Simulation summary

Crystal, Symmetry, System, Method, Remark, Magnetic moment per atom [μB/atom], measured
Cu2GdMg, "Fm-3m, cubic", -, HSE06, -, 1.98, -
CoFe2Ge, "P4/mmm, tetragonal", biaxially strained by -0.5% in the (100) plane, BEEF-vdW, -, 1.33, "unstrained CoFe2Ge (F-43m): saturation moment per atom 1.35 μB (polycrystal, 5 K, SQUID magnetometry at 5 T)"
ZnCrF6, R-3, "+2.4% uniaxial strain along [0001], other dimensions held", mBJ, -, 0.25, -
Co4Y3La, "Imm2, orthorhombic", -, PBEsol, -, 0.27, -
Co3MoCr2Ta6, "Immm, orthorhombic", -, HISS, -, 0.29, -
Ag3CrSe4, "P-43m, cubic", -, PBEsol, -, 0.14, -
FeIr4, R-3m, -, PBEsol+SOC, -, 0.50, -
CaVO2, R-3m, -, HSE06, not the ground state, 0.75, -